Computed values

DFT (PBE) gives intermetallic K5Ag3 in #156 a density of states within about 0.2 eV of the Fermi level of 0.514 states/eV per atom.

DFT (PBE) predicts that K3TeF in Pm-3m (-1.2% biaxial strain in the (001) plane) has a hole mass (harmonic mean over directions) of 0.664 m_e.

DFT (PBEsol) predicts that La2TiMnO6 in P4/mmm has a theoretical band gap of 0.00 eV.

r2SCAN meta-GGA predicts that Ag4MnO3 in Ama2 has a theoretical gap between filled and empty bands at the mesh's k-points, which can be wider than the band gap (0 if under 0.1 eV) of 0.00 eV.

DFT (PBEsol) predicts that BaSrTi2O6 in Cm (-1% biaxial strain in the (001) plane) has a lowest optical phonon at the zone centre (negative if imaginary) of 61.67 cm⁻¹.

revTPSS gives RuCoIr2Si8 in P2/m (at 2.5 GPa) a density of states within about 0.4 eV of the Fermi level of 0.419 states/eV per atom.

DFT (PBE) predicts that cubic perovskite CaSnO3 in #221 has a theoretical smallest direct gap of 2.329 eV.

DFT (PBEsol) gives cubic AlN in #216 (+0.75% (111) biaxial strain) a static dielectric constant of 8.6. Experimentally, AlN (F-43m) has a static permittivity of 8.07 (film, from the ellipsometric dielectric function).

DFT-LDA predicts that ScBN2 in #164 (remark: doubtful: it includes the strain energy of another functional's geometry) has a formation energy of -0.65 eV/atom.

LAK predicts that barium aluminum tantalum oxide (Ba2AlTaO6) in #123 has a theoretical smallest direct gap of 1.899 eV.

DFT (PBE) predicts that Mn3Se2 in P4mm has a magnetic moment of 1.81 μB/atom.

DFT (PBEsol) gives Sr3O2S in #164 a lattice constant a of 3.810 Å, a lattice constant c of 9.454 Å, a density of 4.567 g/cm³ and a mean distance to the nearest neighbour of 2.668 Å.

DFT-LDA gives ReSSe in #186 (at 2 GPa) a theoretical band gap of 0.00 eV. As measured, ReSSe (alloy, P-1) at ambient pressure has an optical gap of 1.39 eV (exciton peak in optical absorption).

HSE06@PBE gives SiSn in P63mc (at 4 GPa) a theoretical band gap of 0.98 eV.

DFT (PBE) predicts that ordered HgTe0.5S0.5 in #166 (remark: doubtful) has a density of states within about 0.2 eV of the Fermi level of 0.504 states/eV per atom and a mean Fermi velocity of 5.565 10⁵ m/s.

DFT (PBE) gives Ba3Mg2Zr3Sb10 in Amm2 a volume of 28.5 Å³/atom.